{"formula": "SnZr3C2Sb", "sg": "P21/m", "xc": "DFT (r2SCAN)", "calculated band gap [eV]": 0.0}
{"formula": "RuReB3", "sg": "P63mc", "xc": "DFT (r2SCAN)", "calculated band gap [eV]": 0.0}
{"formula": "Cu2SiO3", "sg": "Immm", "case": "NSP calculation", "xc": "hybrid DFT (HSE06)", "calculated band gap [eV]": 3.4}
{"formula": "GdY2Sc2ZrO12", "sg": "Cm", "xc": "hybrid DFT (HSE06)", "calculated band gap [eV]": 2.8}
{"formula": "CdK2H4", "sg": "Pnma", "xc": "HSEsol", "calculated band gap [eV]": 4.8}
{"formula": "Al2In3F9", "sg": "P63/m", "xc": "hybrid DFT (HSE06)", "calculated band gap [eV]": 4.8}
{"formula": "AlS", "sg": "P63/mmc", "xc": "evGW0", "calculated band gap [eV]": 2.9}
{"formula": "B3 beryllium sulphide", "xc": "r2SCAN+rVV10", "calculated band gap [eV]": 3.5, "observed": "band gap = 5.5 eV"}
{"formula": "Ga2La3Se7", "sg": "P3", "xc": "hybrid DFT (HSE06)", "calculated band gap [eV]": 2.2}
{"formula": "NASICON-type silver titanium phosphate", "xc": "hybrid DFT (HSE06)", "calculated band gap [eV]": 3.9}
{"formula": "half-Heusler lithium zinc arsenide", "xc": "G0W0 with spin-orbit coupling", "calculated band gap [eV]": 1.6, "observed": "band gap = 1.51 eV (300 K, optical absorption edge)"}
{"formula": "Cd30Hg4Te", "sg": "P3", "xc": "DFT (r2SCAN)", "calculated band gap [eV]": 0.0}